When the (1 0 0) double perovskite LiSr2ReO6 surface (space group I4/m, #87) (5.5 Å film) is calculated with DFT (PBEsol), the surface energy σ is 1.01 J m⁻².
When a freestanding sheet of yttrium oxyiodide is calculated with DFT (PBEsol), the conduction band minimum below the vacuum level is 2.79 eV.
When MoFe2B4 (space group Immm, #71) is calculated with DFT (PBEsol), the a is 2.960 angstrom, the lattice constant b is 3.059 angstrom and the unit-cell parameter c is 12.49 angstrom. Experiment gives MoFe2B4 (Immm) a = 2.987, b = 3.097, c = 12.75 Å (single crystal, 293 K, single-crystal X-ray diffraction, on the paper's own axes).
When a neutral vacant Na site in Na2H (space group P-3m1, #164) (27-atom cell) is calculated with DFT-LDA, the DOS within ~0.4 eV of EF is 0.172 states/eV per atom.